Computed values

Compound & Symmetry & Functional & Result & experiment \\
\hline
C14 NbMn$_2$ & - & DFT-PBEsol & formation energy per atom -0.20 eV atom⁻¹ & formation enthalpy -45.04 kJ/mol (C14 Laves, MgZn2-type, 298 K, drop isoperibolic calorimetry in Ni bath) \\
Pb2Sn2SeSTe2 & Pm & DFT-PBE & V/N 31.0 Å³/atom & - \\